Computed values

Q: What does DFT (PBE) give for half-Heusler YNiBi?
A: The volume is 22.8 Å³ per atom.

Q: What does PET-OMat-S (machine-learned potential) give for La2MnFeO6 in R-3 (-1% uniaxial strain along [0001]) (remark: not the ground state)?
A: The volume is 12.4 Å³ per atom.

Q: What does PET-OMAD-S (machine-learned potential) give for rhombohedral SnCd₄SeTe₄ in R3m, #160?
A: The volume is 26.7 Å³ per atom.

Q: What does DFT (PBE) give for monoclinic Fe₂Co₂Ni in C2/m, #12?
A: The volume is 11.3 Å³ per atom.

Q: What does MACE-MPA-0 (machine-learned potential) give for TlGaTe2 in I4/mcm (-1.5% uniaxial strain along [001])?
A: The volume is 32.4 Å³ per atom.
As measured, unstrained TlGaTe2 (I4/mcm) has a volume of 30.48 Å³/atom (diffraction).

Task: estimate the MACE-MPA-0 (machine-learned potential) result for rhombohedral Ti₃VO₆ in R3, #146 (ε_[11-20] = +0.75%, uniaxial).
Answer: volume 10.7 Å³ per atom

Q: What does r2SCAN+rVV10 give for orthorhombic RuNiCuAl₃ in Cmcm, #63?
A: The volume is 12.8 Å³ per atom.

Task: estimate the DFT-LDA result for cubic indium metal in Pm-3m, #221.
Answer: volume 26.5 Å³ per atom
In the lab, In (I4/mmm) shows a volume of 26.14 Å³/atom (diffraction).

Task: estimate the WC result for wurtzite aluminium nitride in P6₃mc, #186.
Answer: volume 10.5 Å³ per atom
When it is measured, the volume is 10.43 Å³/atom (diffraction).

Task: estimate the DFT (PBE) result for tetragonal NbAl₂ in I4/mmm, #139.
Answer: volume 16.5 Å³ per atom

Q: What does DFT (PBE) give for rhombohedral Sn₄S₇Se in R3m, #160?
A: The volume is 24.9 Å³ per atom.

Task: estimate the r2SCAN meta-GGA result for tetragonal Mg₅S₃Se₂ in I-4m2, #119.
Answer: volume 24.0 Å³ per atom

Q: What does DFT (PBE) give for monoclinic InAl₄BN₆ in Cm, #8 (P = 3 GPa)?
A: The volume is 10.5 Å³ per atom.

Q: What does DFT (PBEsol) give for cubic Sc₃TlC in Pm-3m, #221?
A: The volume is 18.2 Å³ per atom.

Q: What does rev-vdW-DF2 give for orthorhombic YAlBN₃ in Cmcm, #63?
A: The volume is 11.0 Å³ per atom.

Task: estimate the DFT (PBEsol) result for cubic Fe₃Zn in Fm-3m, #225 (P = 5 GPa).
Answer: volume 11.3 Å³ per atom